When Ca₂ZnO₃ [P3̄m1, No. 164] is calculated with r2SCAN+D4, the cell volume per atom is 12.2 A^3/atom. We ran HSE on CaIr₂SiPb [I4mm, No. 107] and found that its cell volume per atom is 19.7 A^3/atom. When blue gold (AuIn₂) is calculated with GGA-PBEsol, the cell volume per atom is 23.3 A^3/atom. Experimentally, it has a volume of 22.91 Å³/atom (diffraction). When HfTiP [P4/nmm, No. 129] is calculated with GAM, the cell volume per atom is 15.2 A^3/atom. We ran r2SCAN+SOC on ZrTaGa [Imma, No. 74] and found that its cell volume per atom is 18.8 A^3/atom. We ran GGA-PBEsol on Fe2CoIr6 [P-31m] and found that its cell volume per atom is 13.1 A^3/atom. We ran SevenNet-0 (machine-learned potential) on MnIn [P6/mmm, No. 191] (+1% axial strain in the [112̄0] direction) and found that its cell volume per atom is 19.8 A^3/atom. We ran GGA-PBEsol on ordered Sc₀.₅In₀.₂₅Al₀.₂₅N [C2/m, No. 12] (-0.8% axial strain in the [100] direction) and found that its cell volume per atom is 10.8 A^3/atom. When Ti₂Ru₃In [P4/mmm, No. 123] is calculated with PET-MAD-S 1.6 (machine-learned potential), the cell volume per atom is 15.2 A^3/atom. We ran optB86b-vdW on ordered MgPbP₀.₅As₁.₅ [C2, No. 5] and found that its cell volume per atom is 28.9 A^3/atom. When Pb₃ZnSTe₃ [Amm2, No. 38] is calculated with PET-OMAD-S (machine-learned potential), the cell volume per atom is 31.0 A^3/atom. When Cu₃TaS₂Te₂ [Cmm2, No. 35] (at p = 2 GPa) is calculated with r²SCAN, the cell volume per atom is 22.5 A^3/atom. When ordered In₀.₇₅Ga₀.₂₅N [P4̄3m, No. 215] is calculated with r²SCAN, the cell volume per atom is 14.5 A^3/atom. When strontium peroxide [Cmcm, No. 63] is calculated with DFT-LDA, the cell volume per atom is 16.3 A^3/atom. Measurements on SrO2 (I4/mmm) find a volume of 13.76 Å³/atom (diffraction). We ran MACE-MPA-0+D3(BJ) (machine-learned potential) on MgCd3S2Se2 [Fmm2] and found that its cell volume per atom is 26.3 A^3/atom. When Rb₂Li₂ThO₄ [C2/m, No. 12] is calculated with r2SCAN+D4, the cell volume per atom is 17.0 A^3/atom. When BaPdCuGa [R3m, No. 160] (under biaxial strain of +3% in the (0001) plane) is calculated with rev-vdW-DF2, the cell volume per atom is 24.7 A^3/atom. When SrZrP₂O₈ [P3̄m1, No. 164] is calculated with r²SCAN, the cell volume per atom is 14.0 A^3/atom. We ran r2SCAN-L on monocalcium aluminate [P2₁/m, No. 11] (-2.4% axial strain in the [100] direction) and found that its cell volume per atom is 10.2 A^3/atom. In the lab, unstrained CaAl2O4 (P21/c) shows a volume of 12.73 Å³/atom (diffraction). When BaNiZn [P6₃/mmc, No. 194] is calculated with N12, the cell volume per atom is 24.1 A^3/atom. When Cs₂AgCl₇ [I4/mmm, No. 139] is calculated with PET-MAD-S 1.6+D3(BJ) (machine-learned potential), the cell volume per atom is 30.6 A^3/atom. When HgZn₅S₆ [P3m1, No. 156] is calculated with Stillinger-Weber (force field), the cell volume per atom is 20.6 A^3/atom. We ran HSE on Ti2GeSi3 [P4/mmm] and found that its cell volume per atom is 14.5 A^3/atom. We ran MACE-MPA-0 (machine-learned potential) on CsC₂O₂ [C2/m, No. 12] (+1.2% axial strain in the [010] direction) (remark: doubtful: it relaxed to a cell whose proportions differ from the given one's by over 8%) and found that its cell volume per atom is 20.2 A^3/atom. When RuAl₃ [Pm3̄n, No. 223] is calculated with SCAN, the cell volume per atom is 14.2 A^3/atom. When AlPbO3 [P-31m] is calculated with GGA-PBEsol, the cell volume per atom is 15.0 A^3/atom. When Zn7S4Te3 [R3m] is calculated with GGA-PBEsol, the cell volume per atom is 22.8 A^3/atom. We ran rev-vdW-DF2 on SrPt₂GeAl [I4̄m2, No. 119] and found that its cell volume per atom is 20.1 A^3/atom. We ran BEEF-vdW on CdHg3ZnS5 [R3m] (at 0.5 GPa) and found that its cell volume per atom is 25.8 A^3/atom. When Cd₃SnS₂Te₂ [P3m1, No. 156] (at p = 6 GPa) is calculated with r2SCAN+SOC, the cell volume per atom is 28.2 A^3/atom. We ran HSE on Ca4HgO5 [I4/m] and found that its cell volume per atom is 13.9 A^3/atom. We ran PBEsol0 on RbCrS2 [R3m] (+2% biaxial strain in the (10-10) plane) and found that its cell volume per atom is 21.4 A^3/atom.